Calculated properties

mBJ run on Sc3AlO6 in No. 146 (remark: doubtful) finished: reciprocal of the direction-averaged inverse hole effective mass = 1.832 m0
GGA-PBEsol run on quartz (SiO2) in No. 154, uniaxially strained by +3% along [0001] (remark: doubtful) finished: reciprocal of the direction-averaged inverse hole effective mass = 3.098 m0
GGA-PBEsol run on ZnTe in No. 180 finished: reciprocal of the direction-averaged inverse hole effective mass = 0.103 m0, G_H = 29.06 GPa, VRH Young's modulus = 74.21 GPa, Poisson's ratio (Voigt–Reuss–Hill average) = 0.277, longitudinal sound velocity v_l (polycrystalline) = 3.845 km/s, isotropic aggregate V_S = 2.136 km/s; vs lab value: ZnTe (F-43m): shear modulus 23.4 GPa, Young's modulus 61 GPa (literature aggregate value), Poisson's ratio 0.31, longitudinal speed of sound 3.8 km/s (298 K); ZnTe (zincblende, F-43m): hole mass 0.68 m_e (300 K)
DFT-LDA run on YAlO3 in No. 74, +1% biaxial strain parallel to (001) finished: reciprocal of the direction-averaged inverse hole effective mass = 1.033 m0